Calculated properties

Formula	Space group	Case	Method	Mean atomic volume [Å3/atom]	measured
TiSiGe	Amm2, orthorhombic	biaxial ε_∥ = +1.5%, (010) plane	HSE	15.3	-
Hf2TiCrN4	Imma, orthorhombic	-	r²SCAN	10.4	-
CaPd3Si2	P6/mmm, hexagonal	-	SevenNet-l3i5 (machine-learned potential)	17.3	-
ScAl2Ga6	P6/mmm, hexagonal	-	SevenNet-0 (machine-learned potential)	17.8	-
Rb3KCd2Pb2	Pm	-	WC	40.1	-
Rb2SnH5F	I4mm, tetragonal	-	GGA-PBEsol	16.9	-
L12 Cu3Al	Pm-3m, cubic	-	DFT-LDA	11.6	-
HfFe4Ag	F-43m, cubic	-	GGA-PBEsol	13.0	-
TiTa4Mn5	P4/mmm, tetragonal	-	r2SCAN-L	14.0	-
SnGeSe2	Pmn21, orthorhombic	under uniaxial strain of +1% in the [100] direction	rev-vdW-DF2	25.5	-
MgIr2S6	Cmmm	-	MACE-MPA-0 (machine-learned potential)	19.1	-
IrAl2	Fm-3m, cubic	under uniaxial strain of +2% in the [111] direction	CHGNet 0.3.0 (machine-learned potential)	17.3	-
Rh5AgP	P4/mmm, tetragonal	-	GGA-PBEsol	14.3	-
Mg6SnO8	Fm-3m, cubic	biaxial ε_∥ = +0.75%, (001) plane	rigid-ion Morse (force field)	10.7	-
KGaBiH	P3m1, trigonal	-	r2SCAN+D3(BJ)	25.2	-
B1 ZnTe	-	-	AM05	22.9	ZnTe (F-43m): volume 28.22 Å³/atom (diffraction)
V3B4	Immm, orthorhombic	-	r2SCAN-L	8.5	volume 8.52 Å³/atom (diffraction)
Pt2Co3	P-3m1, trigonal	-	GGA-PBEsol	14.3	-
C3H9ClSi	P21/m, monoclinic	-	r2SCAN+D3(BJ)	10.8	volume 11.72 Å³/atom (157 K, diffraction)
Co4Al3Si	P4/mmm, tetragonal	pressurized to 5 GPa	PET-OMat-S (machine-learned potential)	11.1	-
In3Ga2BSb6	P3m1, trigonal	biaxial ε_∥ = -2%, (11-20) plane	rMS-RPBEl	29.9	-
Ni3P2	P-4m2, tetragonal	under uniaxial strain of +2% in the [100] direction	r²SCAN	12.1	-
NbCr3Al2C2	P3m1, trigonal	biaxial ε_∥ = -2%, (0001) plane	PET-MAD-S 1.6 (machine-learned potential)	11.6	-
AlB2-type TaB2	P6/mmm	-1% uniaxial strain along [0001]	r²SCAN	9.1	unstrained TaB2 (P6/mmm): volume 8.98 Å³/atom (diffraction)